* Pd2Se(301) surface (No. 62): r²SCAN+rVV10 work function 5.1 eV
* Be5Sc (No. 191): r2SCAN meta-GGA volume 10 Å³/atom
* Mo6TlO17 (No. 164): r²SCAN, with faces that a learned potential relaxed and DFT didn't formation energy of a 5 nm particle, from slabs that a learned potential relaxed and DFT didn't -1.986 eV per atom
* Pt3Pa(0001) surface (No. 194): r2SCAN meta-GGA surface energy 1.4 J/m2
* IrFeMn2 (No. 216): r2SCAN meta-GGA volume 14 Å³/atom
* Cu2Te (No. 12): r²SCAN+rVV10 volume 19 Å³/atom
* V7ZrSr32N32 (No. 1): r2SCAN meta-GGA volume 19 Å³/atom
* Rh3AsSe7(02-21) surface (No. 146): r²SCAN+rVV10 (remark: may be polar) surface energy 1.2 J/m2
* TaSi (No. 63): r2SCAN meta-GGA magnetic moment 0.0 μB/atom
* La3NiPt (P21/m), (100) surface, no spin: r2SCAN meta-GGA work function 2.7 eV
* RhBi8As7S24 (No. 1): r²SCAN+rVV10 formation energy -0.3 eV/atom
* Hf2AlN MAX phase (P63/mmc), interstitial C: r2SCAN meta-GGA binding energy of one added C atom -0.70 eV, volume that one added C atom takes up 5.7 Å³, change of the cell's net moment with one C atom added 0.00 μB
* Ag6GeO4(SO4) (I41/amd), Sc on Ge's site: the study of a defect (r²SCAN, along one configuration coordinate) width of the defect's emission band at half its height, at 300 K 0.25 eV
* BaSe3 (No. 113): r²SCAN+rVV10, averaged at 300 K mean hole mass 2.03 mₑ
* Fe3Ca3N5 (No. 2): r2SCAN meta-GGA calculated least direct gap 0.89 eV
* MAX-phase InZr2N(10-10) surface: r²SCAN+rVV10 surface energy 1.7 J/m2
* GaZnAsS(11-20) surface (No. 160): r2SCAN meta-GGA ionization potential 5.5 eV
* BaGeTeO6 (No. 188): r2SCAN meta-GGA bulk modulus 106 GPa
* HoSbTe3 (No. 166): r²SCAN+rVV10 (remark: 4f moments left out) magnetic moment 0.0 μB/atom
* In3Sc10Te3 (No. 189): r2SCAN meta-GGA largest atomic moment 0.24 μB, magnetisation 0.00 T, size of the spin polarisation at Fermi level 0.00 %, lead of parallel spins over the best other order -5 meV per magnetic atom
* CuBS2 (No. 122): DFT (PBEsol) magnetic moment 0.0 μB/atom
* CaPdHg5 (P4/mmm): r2SCAN meta-GGA shear modulus 15 GPa, Young's modulus 41 GPa
* CaCN2 (No. 166): r²SCAN+rVV10 calculated least direct gap 4.76 eV
* Ba5Nb4O15 (P-3m1): HSE06 hybrid DFT calculated band gap 4.2 eV [experimental value: band gap 3.59 eV (powder, UV-vis diffuse reflectance)]